## ordered Mg0.125Zn0.875O (C2), V_O⁰ (site 1 of 4), 32 atoms per supercell
r²SCAN+D3(BJ)-ATM results
theoretical widest DOS gap near the Fermi level E_F: 2.147 eV
theoretical E_gap (HOMO-LUMO): 2.147 eV

## lithium neptunium oxide (Li4NpO5) (I4/m), H_i⁰, 30 atoms per supercell
hybrid DFT (HSE06) results
remark: doubtful
theoretical widest DOS gap near the Fermi level E_F: 2.192 eV

## In2Ga2SSe3 (P3m1)
HSE06+D3(BJ) results
theoretical widest DOS gap near the Fermi level E_F: 1.093 eV
theoretical E_gap (HOMO-LUMO): 1.093 eV

## Fr2NaFeCl6 (Fm-3m), neutral Fe interstitial, 30-atom cell
hybrid DFT (HSE06) results
remark: doubtful
theoretical widest DOS gap near the Fermi level E_F: 1.666 eV

## strontium zirconium oxide (Sr4Zr4O11) (P1), V_Zr⁰ (site 3 of 4), 38 atoms per supercell
LC-ωPBE results
theoretical widest DOS gap near the Fermi level E_F: 10.58 eV
theoretical E_gap (HOMO-LUMO): 10.58 eV

## ordered Mg0.25Zn0.75O (Cmcm)
DFT (r2SCAN) results
theoretical widest DOS gap near the Fermi level E_F: 1.915 eV
theoretical E_gap (HOMO-LUMO): 1.915 eV
experiment: Mg0.25Zn0.75O (alloy, wurtzite, P63mc): band gap 3.8 eV (film, 300 K, optical absorption)

## ZnGaAsS (R3m), Sn substituting for Ga, 1 in 13
hybrid DFT (HSE06) results
theoretical widest DOS gap near the Fermi level E_F: 1.696 eV
theoretical E_gap (HOMO-LUMO): 0.000 eV

## Sb2AsS2 (C2/m), In_Sb (3-fold site), site fraction 1/12
TASK results
theoretical widest DOS gap near the Fermi level E_F: 1.046 eV
theoretical E_gap (HOMO-LUMO): 1.046 eV